With r²SCAN+U and HSE06, we obtain for NiGe(BO3)2 (R-3, no. 148) a static dielectric constant of 8.
Experimentally, PbZr0.5Ti0.5O3 (tetragonal perovskite, mainly c-axis oriented, slight rhombohedral content, P4mm) has a static permittivity of 250 (film, along c, 300 K, LCR meter). Calculations on PZT 50/50 (Pb2ZrTiO6) (P4mm, no. 99) with r2SCAN yield a static dielectric constant of 114.
With r²SCAN+U and HSE06, we obtain for SrLaFeRuO6 (Pc) a static dielectric constant of 27.
With r²SCAN+U and HSE06, we obtain for orthorhombic perovskite sodium uranate(V) a static dielectric constant of 17.
With PBEsol+U, we obtain for MgRhAsO6 (P-31c, no. 163) a static dielectric constant of 50.
Calculations on iodosyl sulfate (SI2O6) (C2/c, no. 15) with r²SCAN and r²SCAN+rVV10 yield a static dielectric constant of 27.
Calculations on Y2MgPtO6 (P2_1/c, no. 14) with r2SCAN yield a static dielectric constant of 15.
Calculations on Bi2TiO5 (C2/c, no. 15) with r2SCAN yield a static dielectric constant of 35.